[PET-OMAD-S (machine-learned potential)] Ag2CuIn3Sn2 in Pm: compression modulus = 60 GPa
[PET-MAD-S 1.6 (machine-learned potential)] Mg3SeTe2 in P3m1: compression modulus = 39 GPa
[PET-OMAD-S (machine-learned potential)] wurtzite CdSe in P63mc: compression modulus = 51 GPa; vs expt.: bulk modulus 53 GPa (wurtzite)
[DFT (LDA)] cubic niobium monocarbide: compression modulus = 336 GPa; vs expt.: bulk modulus 307 GPa (initial value from lattice parameter compression, shock-based marker pressure scale, high-pressure X-ray diffraction)
[SevenNet-0 (machine-learned potential)] AlIn3O6 in R3: compression modulus = 160 GPa
[PET-OMAD-S (machine-learned potential)] CuAu-ordered GaAlAs2 in P-4m2: compression modulus = 65 GPa
[MACE-MPA-0 (machine-learned potential)] TaTiBa2O6 in P4/mmm: compression modulus = 145 GPa
[PET-OMat-S (machine-learned potential)] Cr2TaNbN2 in P4mm: compression modulus = 295 GPa
[MACE-MPA-0 (machine-learned potential)] Sn3SiO8 in Immm: compression modulus = 188 GPa
[PBE+D3(BJ)] InGa3S4 in P3m1: compression modulus = 34 GPa
[EAM (force field)] PtAgNiAl in Pmmm (remark: doubtful: it relaxed to a cell whose proportions differ from the given one's by over 8%): compression modulus = 154 GPa
[MACE-MPA-0 (machine-learned potential)] NbHf4N5 in R-3m: compression modulus = 280 GPa